Computed values

According to PET-OMat-S (machine-learned potential), TiMo4 in R-3m, rhombohedral (remark: without LO-TO splitting) has a highest-frequency Γ mode without LO–TO splitting of 270 cm-1. According to DFT-PBEsol, InBSb2 in C222, orthorhombic (remark: without LO-TO splitting) has a highest-frequency Γ mode without LO–TO splitting of 462 cm-1. According to SevenNet-0 (machine-learned potential), MoPt5 in Cmmm, orthorhombic (remark: without LO-TO splitting) has a highest-frequency Γ mode without LO–TO splitting of 149 cm-1. Experiment gives CdIn2Te4 (I-42m) a highest zone-centre phonon of 169 cm⁻¹ (infrared reflectivity). At the DFT (r2SCAN) level, CdIn2Te4 in I-42m (remark: without LO-TO splitting) shows a highest-frequency Γ mode without LO–TO splitting of 177 cm-1. At the DFT-PBEsol level, L10 NiFe (remark: without LO-TO splitting) shows a highest-frequency Γ mode without LO–TO splitting of 301 cm-1. At the MACE-MPA-0 (machine-learned potential) level, Pd2Sn3 in P-3m1, trigonal (remark: without LO-TO splitting) shows a highest-frequency Γ mode without LO–TO splitting of 126 cm-1. At the HISS level, Zr2Si in I4/mcm, tetragonal (remark: without LO-TO splitting) shows a highest-frequency Γ mode without LO–TO splitting of 348 cm-1. According to HISS, Pd2AuZn3 in P4/mmm (remark: without LO-TO splitting) has a highest-frequency Γ mode without LO–TO splitting of 199 cm-1. According to DFT-PBEsol, antifluorite Mg2Ge (remark: without LO-TO splitting) has a highest-frequency Γ mode without LO–TO splitting of 254 cm-1. According to GFN1-xTB (tight binding), ordered InAs0.25P0.75 in Cm, monoclinic (fixed In4SbP3 cell) (remark: without LO-TO splitting) has a highest-frequency Γ mode without LO–TO splitting of 310 cm-1. At the HSEsol level, YAu2Ge2 in I4/mmm, tetragonal (remark: without LO-TO splitting) shows a highest-frequency Γ mode without LO–TO splitting of 300 cm-1. According to DFT (r2SCAN), ReB2 in P63/mmc (remark: without LO-TO splitting) has a highest-frequency Γ mode without LO–TO splitting of 831 cm-1. At the DFT (r2SCAN) level, LaRu2GeP in I4mm, tetragonal ((001) plane strained biaxially by +2%, remaining dimensions unchanged) (remark: without LO-TO splitting) shows a highest-frequency Γ mode without LO–TO splitting of 327 cm-1. At the MACE-MPA-0 (machine-learned potential) level, Zn5S4Te in P3m1 (remark: without LO-TO splitting) shows a highest-frequency Γ mode without LO–TO splitting of 312 cm-1. At the DFT-PBEsol level, PbSn4Se5 in R-3m, rhombohedral (remark: without LO-TO splitting) shows a highest-frequency Γ mode without LO–TO splitting of 158 cm-1. At the DFT-PBEsol level, MgTa2O6 in Amm2 (remark: without LO-TO splitting) shows a highest-frequency Γ mode without LO–TO splitting of 963 cm-1. According to PET-OMat-S (machine-learned potential), CsZn4BiAs2 in P4/mmm, tetragonal ([001] axis strained uniaxially by +1%) (remark: without LO-TO splitting) has a highest-frequency Γ mode without LO–TO splitting of 205 cm-1. At the hybrid DFT (HSE06) level, β-WO3 in Pbcn, orthorhombic (at a pressure of 3 GPa) (remark: without LO-TO splitting) shows a highest-frequency Γ mode without LO–TO splitting of 1117 cm-1. According to MACE-MPA-0 (machine-learned potential), L12 Ni3Pd in Pm-3m (remark: without LO-TO splitting) has a highest-frequency Γ mode without LO–TO splitting of 241 cm-1. According to PET-MAD-S 1.6 (machine-learned potential), CsInCl2 in R-3m, rhombohedral (remark: without LO-TO splitting) has a highest-frequency Γ mode without LO–TO splitting of 137 cm-1. According to r2SCAN+D4, LaLuCu2O2Se2 in P4mm, tetragonal (ε_biax = +1% in the (100) plane) (remark: without LO-TO splitting) has a highest-frequency Γ mode without LO–TO splitting of 497 cm-1. Experimentally, S (orthorhombic (rhombic), Fddd) at ambient pressure has a highest zone-centre phonon of 473 cm⁻¹ (polycrystal, 300 K, Raman-active Ag internal mode, Raman scattering). At the rev-vdW-DF2 level, S in Cmme (at 4 GPa) (remark: without LO-TO splitting) shows a highest-frequency Γ mode without LO–TO splitting of 722 cm-1. According to DFT-PBEsol, ZnTeO4 in P2/c, monoclinic (ε_biax = +3.6% in the (010) plane) (remark: without LO-TO splitting) has a highest-frequency Γ mode without LO–TO splitting of 713 cm-1. According to DFT-PBEsol, D022 TaPt3 (remark: without LO-TO splitting) has a highest-frequency Γ mode without LO–TO splitting of 171 cm-1.